Simulation summary

| formula | space group | system | method | remark | result | lab value |
|---|---|---|---|---|---|---|
| hcp Pb(0001) slab | P6₃/mmc | 14.6 Å slab | DFT (PBEsol) | - | specific surface energy 0.44 J/m^2 | Pb (fcc, Fm-3m): mean surface energy 0.61 J/m² (value for 0 K) |
| KZn₂Ga₂(100) slab | P4/nmm | 4.4 Å slab | DFT (PBE) | - | work function φ 2.86 eV | - |
| ZrPtSi2 | Pmn21 | Ir substituting for Pt, 1 in 8 | DFT (r2SCAN) | doubtful: it includes the strain energy of another functional's geometry | substitution energy -0.20 eV | - |
| Pt2SSe3 | C2/m | sheet, 1 layer | PET-MAD-S 1.6 (machine-learned potential) | doubtful: it includes the strain energy of another functional's geometry | ΔE_f -0.44 eV atom⁻¹ | - |
| InGaS2 | R3m | sheet, 4 layers | HSE06@PBE | doubtful | electron affinity 5.21 eV | - |
| CaZrCo₄Si₄(010) slab | C2/m | 3.8 Å slab | DFT (PBEsol) | - | N(E) within ~0.2 eV of E_F 1.078 states/eV per atom | - |
| Y₂ScAlO₆ | P6̄m2 | neutral H in an interstitial position, 30-atom supercell, referenced to the pure elements | SCAN | doubtful: it includes the strain energy of another functional's geometry | defect formation energy 2.32 eV | - |
| β-NiAl(110) slab | - | 10.1 Å slab | DFT (PBEsol) | - | specific surface energy 1.81 J/m^2 | - |
| Bi4Te3Se3 | R-3m | - | GFN1-xTB (tight binding) | doubtful: the cell and its end members may not have kept one structure | energy relative to the composition-weighted average of Bi₂Te₃ and Bi₂Se₃ in their R3̄m forms -0.729 meV per atom | - |
| Sb₂Se₂Te | R3m | ultrathin sheet, N = 2 layers | DFT (PBE) | doubtful | electron affinity 5.11 eV | - |
| LiAlS₂ | R3m | - | PBE+D3 | doubtful: it includes the strain energy of another functional's geometry | ΔE_f -1.27 eV atom⁻¹ | - |
| CdSb | Pbca | (010) surface, 8.2 Å film | DFT (LDA) | - | specific surface energy 0.47 J/m^2 | - |
| MnP-type PdSi(010) slab | - | 6.9 Å slab | DFT (PBE) | - | work function φ 4.61 eV | - |
| MoCoSi(100) slab | Pnma | 12.1 Å slab | PET-OMat-S (machine-learned potential) | - | specific surface energy 3.13 J/m^2 | - |
| α-SnSe | Pnma | ultrathin sheet, N = 2 layers | DFT (LDA) | - | cleavage energy E_cl 0.43 J/m^2 | - |
| W2GeSi3 | Cm | - | DFT (LDA) | - | N(E) within ~0.4 eV of E_F 0.166 states/eV per atom | - |
| Cs₂Se₃ | Cmc2₁ | - | revPBE | doubtful: it includes the strain energy of another functional's geometry | ΔE_f -0.80 eV atom⁻¹ | - |
| InGaAl₂O₆ | R3 | - | DFT (PBE) | - | a 5.052 angstrom; c-axis lattice parameter 13.73 angstrom | - |
| w-BN(112̄0) slab | P6₃mc | 7.7 Å slab | DFT (PBE) | - | IP 6.63 eV | - |
| MgCdZn₂Si₂O₈ | C2/m | - | PBE+D3 | - | m_e* 0.30 m0 | - |
| GeSb | Fm3̄m | - | MS2 | doubtful: it includes the strain energy of another functional's geometry | ΔE_f 0.10 eV atom⁻¹ | - |
| In3Al4P5As2 | P1 | Sb substituting for As (next to 1 Al and 3 In), 1 in 4 | HSE06@PBE | - | calculated largest eigenvalue gap in the neighborhood of the Fermi level 1.483 eV; calculated E_gap (HOMO-LUMO) 1.483 eV | - |
| YMnAl | - | (100) film, about 10 Å thick (on the ordered crystal's own axes), with Ga for the outermost Al | DFT (PBEsol) | - | work function φ 3.66 eV | - |
| 3R-NbSe₂ | R3m | ultrathin sheet, N = 3 layers | PBE+D3(BJ) | - | work function φ 5.54 eV | NbSe2 (P63/mmc): work function 5.9 eV |
| Bi₂Sb₂Se₃Te₃ | Cm | ultrathin sheet, N = 2 layers | PBE+D3(BJ) | doubtful | IP 5.47 eV | - |
| SnSi₃(112̄0) slab | P3m1 | slab thickness 8.0 Å, H-passivated | DFT (PBEsol) | - | calculated minimum vertical band gap 1.862 eV | - |
| IrPtSi₂ | Pmn2₁ | - | DFT (PBEsol) | - | ΔE_f -0.77 eV atom⁻¹ | - |
| chalcopyrite CuGaTe2 | I-42d | Co substituting for Cu, under +1.6% of biaxial strain in the (001) plane, 1 in 8 | B3LYP | - | total spin magnetic moment of the cell 4 μB; largest local spin magnetic moment μ_spin 2.224 μB | - |
| NbSiC2 | P63mc | (11-20) surface, 8.0 Å film | DFT (r2SCAN) | - | work function φ 3.78 eV | - |
| LiCoAs(001) slab | P4/nmm | 12.1 Å slab | DFT (PBE) | doubtful: it includes the strain energy of another functional's geometry | specific surface energy 0.36 J/m^2 | - |
| WSiC₂(112̄0) slab | P3m1 | 4.6 Å slab | r2SCAN+rVV10 | - | calculated electronic band gap 0.32 eV | - |
| Zr2Nb3CN4 | Immm | - | DFT (PBE) | - | N(E) within ~0.4 eV of E_F 0.409 states/eV per atom | - |